First-principles data

Formula & Symmetry & Method & Remark & ΔH_f [eV per atom] & lab value \\
\hline
rock-salt YSb & Fm-3m & RPBE & - & -1.16 & formation enthalpy -50 kcal/mol, or -1.08 eV/atom (NaCl type) \\
szomolnokite (FeSO₄·H₂O) & C2/c, no. 15 & HSE06+D3 & D3 may have made this false & -1.47 & formation enthalpy -297.3 kcal/mol for FeSO4(H2O) (szomolnokite) \\
Co3Sn2S2 & R-3m & DFT-LDA & - & -0.49 & - \\
CaMg₂Bi₂ & P3̄m1, no. 164 & optB86b-vdW & - & -0.59 & - \\
cadmium tin diphosphide chalcopyrite & - & PBE+D3 & - & -0.07 & formation enthalpy -89.8 kJ/mol \\
ZnCr₂Se₄ & Fd3̄m, no. 227 & r2SCAN meta-GGA & - & -0.87 & - \\
layered lithium cobaltate & R3̄m, no. 166 & rev-vdW-DF2 & - & -1.65 & formation enthalpy -679.6 kJ/mol (powder, 300 K) \\
spinel ZnGa2O4 & Fd-3m & r²SCAN0 & - & -2.08 & - \\